DFT results

r2SCAN gives ilmenite sodium metaantimonate an electron density-of-states effective mass of 0.42 mₑ, an electron effective mass in the lightest direction of 0.37 mₑ, a largest principal value of the conduction-band effective mass tensor of 0.57 mₑ, an energy of the next band above the CBM at the same k-point, relative to the CBM of 3.31 eV, a hole DOS mass of 20.85 mₑ and a lowest hole effective mass in any crystal direction of 9.17 mₑ. r²SCAN+rVV10 predicts that monoclinic BeThO₃ in P2₁ has a lowest optical phonon frequency of 76 cm^-1, a highest Γ-point phonon frequency including LO–TO splitting of 1094 cm^-1 and a total width of the hyperbolic bands of 558 cm^-1. r²SCAN+D4 gives hexagonal Bi₂Ti₂PoS₄ in P-6m2 (remark: the magnetic order is undecided) a site magnetic moment (max.) of 0.28 μB, a magnetisation μ0M of 0.02 T, a magnitude of the spin polarization at the Fermi level of 7 % and a magnetic energy difference ΔE = E_other − EFM (lowest-energy other order) of 0.0 meV per magnetic atom. r2SCAN predicts that L12 YPt3 in Pm-3m has an enthalpy of formation of -1.1 eV per atom. Experiment gives it a formation enthalpy of -348 kJ/mol, or -0.901 eV per atom (give or take 0.021, by direct synthesis calorimetry). the Bethe-Salpeter equation (on r²SCAN's bands) predicts that tetragonal KTl₂F₃ in I4/mmm has a Bethe-Salpeter binding energy Eb of the first singlet exciton of 0.596 eV, a first bright exciton energy above S1 of 0.000 meV and a total oscillator strength f_tot of the first bright exciton of 5.35 per nm³. r²SCAN+rVV10 predicts that CsSbB6O12 in R-3 has a net magnetization of 0.0 μ_B/atom. r2SCAN predicts that orthorhombic YSeCl in Pmmn has a r2SCAN electronic dielectric constant of 4.54. r²SCAN+U, at 300 K with vibrations predicts that rutile nickelous fluoride in P4₂/mnm has a vibrationally corrected r²SCAN+U equilibrium volume at 300 K of 11.29 Å^3/atom. As measured, it has a volume of 11.11 Å³/atom (diffraction). PBEsol, quasi-harmonic to first order predicts that trigonal Li₃TbBi₂ in P-3m1 has a mean linear thermal expansivity at 300 K calculated with the PBEsol functional of 21.5 ppm/K, a mode-averaged Grüneisen parameter at 300 K calculated with the PBEsol functional of 1.53 and a PBEsol thermal pressure coefficient at 300 K of 2.62 MPa/K. r²SCAN+rVV10 gives monoclinic HgIBr (mercuric bromoiodide) in Cc a density of 6.20 g cm⁻³, a formation energy ΔEcp relative to the most competing phases of 27 meV/atom and a cohesion energy of 1.64 eV per atom. r²SCAN+rVV10 predicts that rhombohedral TlInSe₂ (thallium indium selenide) in R-3m has a density of 7.42 g cm⁻³, a formation energy ΔEcp relative to the most competing phases of 16 meV/atom and a cohesion energy of 3.25 eV per atom. Experimentally, TlInSe2 (tetragonal, I4/mcm) has a density of 7.18 g/cm³ (single crystal, 293 K). PBEsol gives MgAgZn in Imma an enthalpy of formation of -0.2 eV per atom.